Simulation summary

Calculations on AgPtSr2N in P4/mmm with hybrid DFT (HSE06) yield a volume per atom of 22.7 Å3/atom.
Calculations on Ge3C in R3m (uniaxially strained by -1.5% along [11-20]) with GFN1-xTB (tight binding) yield a volume per atom of 18.6 Å3/atom.
Calculations on AlIn3As2Sb2 in Pmm2 (uniaxially strained by +1% along [010]) with GAM yield a volume per atom of 32.9 Å3/atom.
Calculations on Al2CuBa2 in R-3m with optB88-vdW yield a volume per atom of 33.3 Å3/atom.
Calculations on AlWNb in I4mm with r2SCAN+SOC yield a volume per atom of 16.5 Å3/atom.
With DFT (r2SCAN), we obtain for RhNbGe in F-43m a volume per atom of 17.5 Å3/atom.
Calculations on Ni2Y2Te in P-6m2 with SevenNet-0 (machine-learned potential) yield a volume per atom of 22.4 Å3/atom.
With DFT (LDA), we obtain for Rh3Ir in I4/mmm a volume per atom of 13.4 Å3/atom.
With PET-OMAD-S (machine-learned potential), we obtain for Rh3Zn in I4/mmm a volume per atom of 13.3 Å3/atom.
With B3LYP, we obtain for Sc2Ca2O5 in P4/mmm a volume per atom of 13.9 Å3/atom.
With rev-vdW-DF2, we obtain for MoSeTe in R3m ((0001) plane strained biaxially by -1.5%) a volume per atom of 22.4 Å3/atom.
Calculations on Y2In2GaN5 in R-3m (-2.25% biaxial strain in the (10-10) plane) with DFT (PBEsol) yield a volume per atom of 12.3 Å3/atom.
Calculations on BaNdN in P4/nmm with MACE-MPA-0 (machine-learned potential) (remark: doubtful: it relaxed to a cell whose proportions differ from the given one's by over 8%) yield a volume per atom of 34.2 Å3/atom.
With DFT (r2SCAN), we obtain for AlAgSeS in I212121 a volume per atom of 22.8 Å3/atom.
Calculations on CuHf2ZrN in P4/mmm with mBEEF yield a volume per atom of 16.3 Å3/atom.
With DFT (PBEsol), we obtain for layered CrLiO2 in R-3m a volume per atom of 8.7 Å3/atom. Experimentally, it has a volume of 8.76 Å³/atom (diffraction).